DFT results

Crystal & Space group & System & Theory & Remark & Average volume per atom [Å³/atom] & experiment \\
\hline
AlGaAs2 & Cc & - & GFN1-xTB (tight binding) & - & 22.8 & - \\
ordered W₀.₅Mo₀.₅Al₅ & P312 & -2% (0001) biaxial strain & GGA-PBEsol & - & 14.7 & - \\
GaAl2PAs2 & P3m1 & -1.5% uniaxial strain along [0001] & GFN1-xTB (tight binding) & - & 21.9 & - \\
ClCu₃S₃Te & R3m & +3% (0001) biaxial strain & PET-OMAD-S (machine-learned potential) & - & 20.2 & unstrained ClCu3S3Te (R3m): volume = 20.25 Å³/atom (diffraction) \\
ordered InSe₀.₅S₀.₅ & R3m & at 6 GPa & PBE+D3 & - & 24.6 & - \\
HfSi3O8 & P3 & at 1.5 GPa & MACE-MPA-0 (machine-learned potential) & - & 17.6 & - \\
Li3Zn & Fm-3m & - & GGA-PBE & - & 16.5 & - \\
CuInO & P2/c & +1.5% [100] uniaxial strain & MACE-MPA-0 (machine-learned potential) & doubtful: it relaxed to a cell whose proportions differ from the given one's by over 8% & 18.4 & - \\
KLaO₆Zr₂ & Pmma & +0.75% (001) biaxial strain & CHGNet 0.3.0 (machine-learned potential) & - & 14.5 & - \\
Ca₃Pb & Pm-3m & +1.6% [001] uniaxial strain & r²SCAN & doubtful: differences from other cells or methods may come from unequal k-meshes, smearings or other settings & 32.3 & - \\
AlB2-type B₂Y & - & -1.5% [1-100] uniaxial strain & GGA-PBEsol & - & 11.7 & unstrained B2Y (P6/mmm): volume = 12.12 Å³/atom (diffraction) \\
AlGaIn₂P₄ & P1 & P1-ordered, unlike-pair fraction 50% & GGA-PBEsol & - & 22.7 & - \\
Ca₅Ge₃H & I4/mcm & - & GGA-PBE & - & 24.2 & - \\
AlB₂ & P6/mmm & - & r²SCAN & - & 8.4 & - \\
MoPb₂ & P6₂22 & - & DFT-LDA & - & 21.0 & - \\
ordered CdSe₀.₅Te₀.₅ & R3m & - & PET-OMat-S (machine-learned potential) & - & 33.1 & - \\
ordered PdGe₀.₅Si₀.₅ & Pmc2₁ & +1.5% (001) biaxial strain & PET-OMAD-S (machine-learned potential) & - & 15.4 & - \\
HfPtSe₄ & C2/m & - & rev-vdW-DF2 & - & 23.5 & - \\
La2O2Se & P-3m1 & +1% biaxial strain in the (10-10) plane & r²SCAN & - & 21.0 & unstrained La2O2Se (P-3m1): volume = 20.44 Å³/atom (diffraction) \\
Ga3AlN2Sb2 & Pmm2 & - & PET-OMAD-S (machine-learned potential) & - & 18.4 & - \\
OsTa₂W & Fm-3m & - & GGA-PBEsol & - & 16.1 & - \\
Sn & P6₃/mmc & - & GGA-PBE & - & 36.7 & Sn (I41/amd): volume = 27.05 Å³/atom (diffraction) \\
MgCdSSe & Pmm2 & +1% uniaxial strain along [010] & GGA-PBEsol & - & 25.4 & - \\
Ag₂CuMn₃ & P3m1 & - & GGA-PBE & doubtful & 14.9 & - \\